compound & symmetry & case & functional & computed energy gap [eV] & observed \\
\hline
Mg3Cd3SeTe5 & Cm & - & HSE06@PBE & 2.22 & - \\
InAl2P2As & Imm2 & (010) surface, 12.0 Å film & GGA-PBEsol & 0.74 & - \\
Er1 Se1 Te1 Tl1 & R3m, No. 160 & - & r2SCAN meta-GGA & 0.00 & - \\
NiWO4 & P2/c & (001) surface, 4.9 Å film & HSE06 hybrid DFT & 3.79 & bulk NiWO4 (wolframite, P2/c): band gap = 2.97 eV \\
Hf3 S5 Se1 & Cm, No. 8 & - & GLLB-SC & 1.59 & Hf3 S5 Se1 (alloy, P-3m1): band gap = 1.73 eV (300 K, optical absorption edge) \\
zinc-blende AlAs & F-43m & - & HSE06@PBE & 2.09 & band gap = 2.17 eV (300 K, indirect) \\
S1 Te1 W1 & P$\bar{3}$m1, No. 164 & two-dimensional crystal, number of layers: 2 & PW91 & 1.00 & - \\
CsI$_3$ (cesium triiodide) & Pnma, No. 62 & - & PBE+D3(BJ) & 1.80 & band gap = 1.79 eV (single crystal) \\